DFT results

tetragonal AlInP2 [P-4m2], biaxially strained by +1% in the (001) plane | GW (G0W0@PBE) | calculated lowest direct bandgap: 2.003 eV [experiment: Al0.5In0.5P (alloy, F-43m): smallest direct gap = 2.69 eV (film, 5 K)]
tetragonal HfZrO4 (hafnium zirconate) [P-4m2], biaxially strained by +1.2% in the (001) plane | DFT (PBEsol) | calculated lowest direct bandgap: 4.061 eV
monoclinic HgCd4Mg3Te8 [Pm] | DFT-LDA | calculated lowest direct bandgap: 0.823 eV
YLuSi2O7 [C2], -2.25% biaxial strain in the (001) plane, other dimensions held | PBE0@PBE | calculated lowest direct bandgap: 7.731 eV
monoclinic disodium carbonate, biaxially strained by +2.4% in the (001) plane | PBE0@PBE | calculated lowest direct bandgap: 6.416 eV
tetragonal SnPbCs2Br6 [P4/mmm] | PBE0 | calculated lowest direct bandgap: 2.473 eV
tetragonal SnSi3Ge4 [I-42m], shear strain of +1.2% between the [001] and [110] directions | DFT (PBE) | calculated lowest direct bandgap: 0.442 eV
orthorhombic GeF2 (germanium(II) fluoride) [Pnma] | HSE06@PBE | calculated lowest direct bandgap: 5.586 eV
trigonal SiGe [P3m1] | GW (G0W0@PBEsol) | calculated lowest direct bandgap: 0.881 eV
cubic TlNa3F6 [Fm-3m] | AM05 | calculated lowest direct bandgap: 3.531 eV
tetragonal Si3Sn [P-4m2], biaxially strained by +0.8% in the (001) plane | GW (G0W0@PBE) | calculated lowest direct bandgap: 0.899 eV
NaSnN [P63mc], -1% uniaxial strain along [0001] | revPBE | calculated lowest direct bandgap: 1.185 eV